First-principles data

DFT-PBE run on EuAl2Si2 (P-3m1) finished: net magnetization = 1.4 μB/atom; vs lab value: saturation moment per atom 1.4 μB (single crystal, in a saturating field, 2 K, SQUID magnetisation)